DFT results

| compound | symmetry | theory | result | experiment |
|---|---|---|---|---|
| UReCN | Pnma, #62 | r²SCAN | volume 12.3 Å³/atom | - |
| Mg3Cr2O6 | C2/m, #12 | r²SCAN+U | magnetic moment 0.00 μB/atom | - |
| Zr6Rh2Ag | I4/mcm, #140 | r²SCAN | magnetic moment 0.00 μB/atom | - |
| Li4MnO3 | Cm | r²SCAN | largest atomic moment 3.76 μB; magnetisation 0.00 T; lead of parallel spins over the best other order -98 meV per magnetic atom | - |
| CaMnBr4 | Fdd2, #43 | r²SCAN+U | volume 29.9 Å³/atom | - |
| LaSnSbO6 | P6_322, #182 | r²SCAN | computed band gap 3.88 eV | - |
| Li3Fe2O5 | Cc, #9 | r²SCAN+U | formation energy -1.87 eV/atom | - |
| CsRbAgAu | F-43m | r²SCAN | magnetic moment 0.00 μB/atom | - |
| Th2Ta6O19 | P6_3/mcm, #193 | r²SCAN | magnetic moment 0.00 μB/atom | - |
| Be3H4Cl2 | P1, #1 | HSE06 | computed band gap 6.07 eV | - |
| HfPtGa | P63mc | r²SCAN | density 13.16 g/cm³; energy above competing phases 122 meV/atom; cohesive energy 5.88 eV/atom; states at Fermi level 0.86 per eV per atom | - |
| NiAs-type BaO | - | a learned potential, harmonic, on a structure that the potential relaxed and DFT didn't | lowest optical phonon at Γ (negative if imaginary) by a learned potential 84 cm⁻¹; highest phonon at Γ without the LO shift by a learned potential 440 cm⁻¹; lowest phonon among the waves that double the cell (negative if imaginary) by a learned potential 52 cm⁻¹; most imaginary phonon (negative, or 0 if there is none) by a learned potential 0 cm⁻¹; top of the phonon spectrum by a learned potential 443 cm⁻¹; mean phonon frequency by a learned potential 184 cm⁻¹ | BaO (Fm-3m): highest zone-centre phonon 146 cm⁻¹ (infrared TO mode) |
| AgAlI4 | I-4 | GGA-PBE | magnetic moment 0.00 μB/atom | - |
| KAuO | I4/mmm, #139 | r²SCAN+rVV10 | magnetic moment 0.00 μB/atom | - |
| CsMoF4 | C2, #5 | r²SCAN | volume 20.9 Å³/atom | - |
| Ba4ZnFe4O11 | I-4 | r²SCAN+U | volume 15.9 Å³/atom | - |